First-principles data

OZn (F-43m), under biaxial strain of +1% in the (111) plane by GW (G0W0 from PBE) -> computed minimum direct energy gap 1.759 eV [observed: unstrained OZn (zinc blende, F-43m): band gap 3.27 eV]
monoclinic HfO2 (P21/c) by HSE06@PBE -> computed minimum direct energy gap 5.972 eV [observed: smallest direct gap 5.61 eV (monoclinic, powder, 300 K, diffuse reflectance)]